{"compound": "Sc₃GaN", "space_group": "Pm3̄m", "system": "(310) slab", "method": "r²SCAN", "E_surf [J m-2]": 1.80}
{"compound": "SrFe₂O₄", "space_group": "P2₁", "method": "r2SCAN, at 300 K with vibrations", "r2SCAN volume at 300 K including vibrational effects [Å³ per atom]": 14.87, "experiment": "SrFe2O4 (P21/c): volume = 14.32 Å³/atom (diffraction)"}
{"compound": "NaLaAg₂(BO₃)₂", "space_group": "P2₁/c", "method": "HSE", "calculated VBM–CBM gap [eV]": 3.52}
{"compound": "HfTi₃N₅", "space_group": "Cmcm", "method": "GGA-PBEsol", "modulus of rigidity [GPa]": 164, "E [GPa]": 409}
{"compound": "Sc₂Pt₆Ga₁₅", "space_group": "Cmcm", "system": "no spin", "method": "r²SCAN", "mass density [g/cm3]": 9.96, "cohesive energy (E_coh) [eV atom⁻¹]": 4.38, "density of states at the Fermi level [per eV per atom]": 0.264}
{"compound": "calcium scandate (CaSc₂O₄)", "space_group": "Pnma", "method": "r²SCAN", "bulk modulus B [GPa]": 158}
{"compound": "Cs4OF2", "space_group": "Cmmm", "method": "DD-r2SCANH with spin-orbit coupling", "calculated VBM–CBM gap [eV]": 3.86}
{"compound": "Pd₅Al₃", "space_group": "Pbam", "system": "(031) slab", "method": "r²SCAN", "E_surf [J m-2]": 1.64}
{"compound": "delafossite cuprous chromite", "method": "r²SCAN", "largest atomic magnetic moment [Bohr magnetons]": 2.41, "saturation magnetization [T]": 0.00, "E(lowest non-FM order) − E(FM) [meV per magnetic atom]": -17, "experiment": "ordered moment = 2.8 μB (single crystal, for Cr, 5 K, neutron diffraction)"}
{"compound": "NaVWO₆", "space_group": "Cc", "method": "r²SCAN", "total magnetic moment per atom [μB/atom]": 0.00}
{"compound": "ScGa₂Al₃O₉", "space_group": "P6₃cm", "system": "temperature: 300", "method": "Boltzmann equation in PET-MAD, on a structure that the potential relaxed and DFT didn't", "wave-like tunneling fraction of κ_L at 300 K from the Boltzmann transport equation with a machine learning potential [%]": 11.36, "4-phonon scattering normalised by total scattering for heat-transporting modes at 300 K (phonon Boltzmann equation, MLFF) [%]": 3.9, "cutoff MFP giving half of the total lattice thermal conductivity at 300 K by the BTE with a machine-learned force field [nm]": 31.1, "κ_lat (a axis, 300 K, MLIP-BTE) [W m-1 K-1]": 7.40, "MLIP-based phonon thermal conductivity in the b direction at 300 K from Boltzmann transport theory [W m-1 K-1]": 7.40, "κ_L along c at 300 K (MLIP-BTE) [W m-1 K-1]": 9.28}
{"compound": "Ti₃VSi₄", "space_group": "Pm", "method": "r²SCAN", "average volume per atom [Å³ per atom]": 14.3}
{"compound": "RhTa13O34", "space_group": "P-1", "method": "r2SCAN+rVV10", "bulk modulus B [GPa]": 174}
{"compound": "AgAu₄I₃Br₂", "space_group": "C222₁", "method": "HSEsol", "calculated E_g (direct) [eV]": 2.82, "calculated SOC-corrected band gap [eV]": 2.57, "mass density [g/cm3]": 7.45, "E_compound − E_competing phases [meV per atom]": 23}
{"compound": "Ta4C3S2", "space_group": "P-3m1", "method": "r2SCAN+D4", "modulus of rigidity [GPa]": 67, "E [GPa]": 166}
{"compound": "half-Heusler TiIrSb", "system": "gap: HSE06, wavelength: 248, period: 100, width: 30, height: 150", "method": "Meep, on r2SCAN with the gap of HSE06", "WGP extinction ratio at 248 nm [dB]": 37.6, "transmittance of the wire-grid polariser at a wavelength of 248 nm [%]": 46}
{"compound": "TiSCl", "space_group": "Pmmn", "system": "wavelength: 633, thickness: 10", "method": "r2SCAN, for the best-conducting or the mean polarisation", "lowest plasmon energy ħω_p (highest-conductivity or averaged polarization) [eV]": 1.85}
{"compound": "SrMg(TeO3)2", "space_group": "Pnma", "method": "r²SCAN", "modulus of rigidity [GPa]": 19, "E [GPa]": 47}
{"compound": "TlBiO₂", "space_group": "R3m", "method": "rev-vdW-DF2", "mass density [g/cm3]": 10.05, "E_compound − E_competing phases [meV per atom]": 95}
{"compound": "AgAsSe₂", "space_group": "R3̄", "method": "r2SCAN+rVV10", "total magnetic moment per atom [μB/atom]": 0.00}
{"compound": "Y₂Pt₃Al₅", "space_group": "Cmc2₁", "method": "r2SCAN, for the best-conducting or the mean polarisation", "remark": "above a zero of ε1 at 2.48 eV that is too damped to count", "lowest plasmon energy ħω_p (highest-conductivity or averaged polarization) [eV]": 16.16}
{"compound": "WTc₄Si₃", "space_group": "I4/mcm", "method": "r²SCAN", "average volume per atom [Å³ per atom]": 13.5}
{"compound": "Sr₃PbSe₂S₂", "space_group": "P4/mmm", "method": "r2SCAN+rVV10", "modulus of rigidity [GPa]": 31, "E [GPa]": 78}
{"compound": "IrAsTe", "space_group": "P2₁3", "system": "carriers: holes, per-atom: 0.05", "method": "r²SCAN", "r2SCAN-calculated critical temperature for superconductivity at a hole doping level of 0.05 per atom [K]": 2.4, "r2SCAN superconducting transition temperature from anisotropic theory with 0.05 holes per atom [K]": 2.5, "r2SCAN electron-phonon coupling constant λ at a doping of 0.05 holes per atom": 0.49, "r2SCAN ω_ln for hole doping of 0.05 per atom [meV]": 19.3}
{"compound": "niobium pentoxide (Nb₂O₅)", "space_group": "C2/m", "method": "HSE", "κ_lat (a axis, 300 K, HSE06 BTE) [W m-1 K-1]": 3.35, "lattice thermal conductivity along the b axis at 300 K from the Boltzmann transport equation with HSE06 [W m-1 K-1]": 4.23, "lattice thermal cond. κ_latt ∥ c (T = 300 K, HSE06, Boltzmann eq.) [W m-1 K-1]": 1.77, "Λ at κ_cum/κ_L = 0.5 (HSE06 phonon BTE, 300 K) [nm]": 8.1, "average isotopically pure lattice thermal conductivity at 300 K (BTE, HSE06) [W m-1 K-1]": 3.39, "four-phonon scattering fraction for heat-carrying phonons at 300 K (BTE, HSE06) [%]": 25.0, "experiment": "Nb2O5 (amorphous): thermal conductivity = 1.1 W/(m K) (film, 298 K, after heating to 500 C, picosecond thermoreflectance), thermal conductivity = 1 W/(m K) (film, 298 K, before heating, picosecond thermoreflectance)"}
{"compound": "SrNi9", "space_group": "P-3", "method": "r²SCAN", "mass density [g/cm3]": 6.88, "E_compound − E_competing phases [meV per atom]": 37, "cohesive energy (E_coh) [eV atom⁻¹]": 4.34, "density of states at the Fermi level [per eV per atom]": 1.02}
{"compound": "CaTh2O5", "space_group": "P21/c", "method": "r2SCAN with independent particles and HSE06's gap, at long wavelengths", "long-wavelength birefringence in the independent-particle approximation": 0.035, "index of refraction n(λ → ∞) at the independent-particle level": 2.01}
{"compound": "YThB₅", "space_group": "P2₁/c", "method": "r²SCAN", "bulk modulus B [GPa]": 141}
{"compound": "Cu₂ZnSiSe₂S₂", "space_group": "C2", "method": "r²SCAN", "modulus of rigidity [GPa]": 35, "E [GPa]": 91}
{"compound": "SrPbLuTaO₆", "space_group": "P2₁", "method": "HSE", "ΔH_f [eV atom⁻¹]": -2.85}
{"compound": "Li2Nb4O11", "space_group": "Cc", "method": "HSE", "total magnetic moment per atom [μB/atom]": 0.00}
{"compound": "Hf₃B₃N", "space_group": "R3̄m", "system": "spin-orbit: if heavy", "method": "the bands' velocities (r2SCAN, with PBEsol's spin-orbit correction)", "Drude plasma frequency calculated with r2SCAN [eV]": 3.57}